First-principles data

At the r²SCAN+D4 level, Ag1 Lu1 O1 Te1 (P4bm, No. 100) shows an average volume per atom of 19.6 Å^3/atom.
At the PBE+U level, lanthanum vanadite (R-3m, No. 166) shows an average volume per atom of 12.2 Å^3/atom. As measured, LaVO3 (Pnma) has a volume of 12.08 Å³/atom (diffraction).
According to r2SCAN, Au2 Cu3 Pd1 (P4/nmm, No. 129) has a volumetric mass density of 13.61 g/cc, an E_compound − E_competing phases of -11 meV atom⁻¹, a cohesive energy (E_coh) of 3.89 eV/atom and an electronic DOS g(EF) of 0.25 per eV per atom.
At the PBE level, Au1 I3 K1 (C2/m, No. 12) shows an average volume per atom of 42.8 Å^3/atom. As measured, Au1 I3 K1 (P21/c) has a volume of 39.01 Å³/atom (diffraction).
According to HSE06, wurtzite CdO (P63mc) has a computed direct band gap of 1.11 eV. In experiments on CdO (Fm-3m), the smallest direct gap is 2.3 eV (approximate).
At the r²SCAN+rVV10 level, As1 Tl1 Zn1 (P6_3/mmc, No. 194) shows a net magnetization of 0.00 μ_B/atom.
According to r2SCAN, Hg4 Ni1 Pd1 (P4/mmm, No. 123) has an average volume per atom of 20.9 Å^3/atom.
At the r2SCAN level, Ag1 C2 Na1 (P4/mmm, No. 123) shows a net magnetization of 0.00 μ_B/atom.
According to HSE06, BaCaZr2O6 (Cmcm) has a computed E_gap of 5.00 eV.
At the PBE level, ZnCrO4 (Cmcm) shows a computed E_gap of 2.02 eV.
According to r2SCAN, Ga1 V1 (P4/mmm, No. 123) has a net magnetization of 0.00 μ_B/atom.
At the r2SCAN level, ScMn8Ge4 (P6/mmm) shows a maximum local magnetic moment of 4.06 Bohr magnetons, a saturation magnetisation μ_0M_s of 0.42 T, a magnitude of the spin polarization at the Fermi level of 72 % and an energy change from FM to the most stable non-FM ordering of -153 meV per magnetic atom.